Simulation summary

ordered Zr0.5Ti0.5S2 [P-3m1], biaxially strained by -0.75% in the (0001) plane / MGGAC / theoretical energy band gap: 0.8 eV
MoO3 [P63] / DD-RSH-CAM / theoretical energy band gap: 4.3 eV; vs lab value: MoO3 (orthorhombic alpha-MoO3, Pnma): band gap 3.2 eV
SrZrSb [I4/mmm] / r2SCAN meta-GGA / theoretical energy band gap: 0.0 eV
CaIn2PbBr6 [R3], +1.5% uniaxial strain along [0001] / HSE06 hybrid DFT / theoretical energy band gap: 3.8 eV
YGaF6 [Fm-3m] / rMGGAC / theoretical energy band gap: 8.0 eV
K2GaCl5 [I4mm] / BLYP / theoretical energy band gap: 3.2 eV
Al5C3N [P63mc], biaxially strained by +3% in the (10-10) plane, cell otherwise fixed / HSE12s / theoretical energy band gap: 1.4 eV; vs lab value: unstrained Al5C3N (alloy, P63/mmc): band gap 2.2 eV
KLaPbF6 [P3] / HSE06 hybrid DFT / theoretical energy band gap: 6.5 eV